Computed values

Formula	Symmetry	Case	Functional	Remark	Result	measured
tetragonal Ti2IrPtNi2Ga2	P-4m2, No. 115	-	BLYP	doubtful: it includes the strain energy of another functional's geometry	formation energy -0.56 eV per atom	-
tetragonal LaNiCuSi2	P4/nmm, No. 129	under biaxial strain of +1.5% in the (001) plane, other dimensions fixed	MS-PBEl	-	density of states within about 0.2 eV of the Fermi level 0.390 states/eV per atom	-
RbMg2Zn2As3	P-4m2	-	HSE06	doubtful: it includes the strain energy of another functional's geometry	formation energy -0.59 eV per atom	-
tetragonal UAsS	I4/mmm, No. 139	-	PBEsol	-	lowest optical phonon at the zone centre (negative if imaginary) 71.86 cm⁻¹	-
rhombohedral Na2SrBe2F8	R-3m, No. 166	-	r2SCAN	-	volume 11.3 Å³ per atom	-
LiTaO3	Cmmm	-	r2SCAN	-	calculated band gap 2.84 eV	LiTaO3 (near-stoichiometric ferroelectric LiTaO3, R3c): optical gap 4.7 eV (UV-visible-NIR absorption)
tetragonal Pb2AgCuS2F2	P-4m2, No. 115	-	r2SCAN	-	volume 18.1 Å³ per atom	-
chalcopyrite-type CuPN2	-	-2.4% axial strain in the [001] direction	HSE06+BSE	-	reflectance at 589 nm 17.11 %; refractive index at 589 nm 2.411	-